Compound  Space group  System  Theory  Remark  Result  measured
CuCr<sub>2</sub>SnO<sub>6</sub>  R3  -  SevenNet-0 (machine-learned potential)  -  bulk modulus 130 GPa  -
BaBF<sub>5</sub>  Pmn2<sub>1</sub>  -  DFT (PBEsol)  -  volume 13.5 Å³/atom  -
PbSe  P6<sub>3</sub>mc  -  DFT (LDA)  -  volume 29.3 Å³/atom  PbSe (Fm-3m): volume = 28.45 Å³/atom (120 K, diffraction)
BaCuSeF  P4/nmm  on the lattice of BaCuTeF  DFT (PBEsol)  without LO-TO splitting  top optical phonon 229 cm-1  -